DFT results

We ran GGA-PBEsol on MgO (Fm-3m) (+1.5% biaxial strain in the (111) plane) and found that its calculated lowest direct bandgap is 4.314 eV. As measured, unstrained MgO (Fm-3m) has a band gap of 7.7 eV (approximate).

When potassium niobium sulfide (KNbS3) (R3m, No. 160) is calculated with r²SCAN, the calculated lowest direct bandgap is 1.577 eV.

When α-CsPbI3 (Pm-3m) is calculated with PBE+D3(BJ), the calculated lowest direct bandgap is 1.275 eV.

We ran WC on ScYBiAlO6 (R3, No. 146) and found that its calculated lowest direct bandgap is 2.588 eV.

When Ga2AlAs3 (I-4m2) is calculated with GW (G0W0 from PBEsol), the calculated lowest direct bandgap is 1.683 eV.

We ran HSE03 on strontium titanium tin oxide (Sr2TiSnO6) (I4/m, No. 87) (+3% strain applied along the [110] axis) and found that its calculated lowest direct bandgap is 4.022 eV.

When As2S3 (C2/m, No. 12) (using the As2Se3 cell parameters) is calculated with PBE+D3(BJ), the calculated lowest direct bandgap is 0.806 eV. Experimentally, unstrained As2S3 (phase not stated) has a smallest direct gap of 2.8 eV (single crystal, absorption).

We ran LDA on AlN (Fm-3m) and found that its calculated lowest direct bandgap is 6.208 eV. As measured, AlN (F-43m) has a smallest direct gap of 5.93 eV (film, spectroscopic ellipsometry).